WTi3CN (#44) / GGA-PBE / volume: 12.9 Å^3/atom
SnGeO4 (P21/c), (001) surface, 4.9 Å film / HSE / theoretical band gap: 2.43 eV
Li6TeO6 (R-3) / PET-OMAD-S (machine-learned potential) / volume: 9.9 Å^3/atom; vs measured: volume = 9.70 Å³/atom (diffraction)
Li4GeSiS6 (#8), V_Li^0 (site 1 of 2), 36-atom supercell, referenced to the pure elements / GGA-PBE / E_form: 3.65 eV
HfZr2SiO8 (I-4) / GGA-PBE / theoretical largest spacing between adjacent energy levels near the Fermi level: 4.228 eV / theoretical gap between the highest occupied and lowest unoccupied levels: 4.228 eV
cobalt monoboride (#62), (001)-oriented surface, t_film = 3.9 Å / LDA / density of states N(E) averaged over approximately E_F ± 0.2 eV: 1.094 states/eV per atom
HfSeTe (#156), atomically thin sheet, 2 layers thick / vdW-DF-cx / density of states N(E) averaged over approximately E_F ± 0.2 eV: 0.221 states/eV per atom
ordered PdGe0.25Si0.75 (#6) / r²SCAN (remark: doubtful: the average over energy may be far from the value at the Fermi level itself, and can even change the other way) / density of states N(E) averaged over approximately E_F ± 0.4 eV: 0.260 states/eV per atom